Calculated properties

chalcopyrite CuInS$_{2}$, at p = 1.5 GPa
functional: HSE06 hybrid DFT
calculated energy band gap: 1.28 eV
lab value: CuInS2 (chalcopyrite, I-42d) at ambient pressure: band gap 1.55 eV (single crystal, 4.2 K, photoluminescence)

monoclinic Sc$_{4}$GeSe$_{2}$O (P2/m)
functional: DFT (PBEsol)
near-Fermi-level density of states (DOS, window half-width ≈ 0.2 eV): 0.427 states/eV per atom
VRH shear modulus G: 61.06 GPa
Young's modulus E in the Hill approximation: 151.7 GPa
ν$_{H}$: 0.242
speed of sound (longitudinal, polycrystalline): 5.973 km/s
speed of sound (shear waves, polycrystal): 3.485 km/s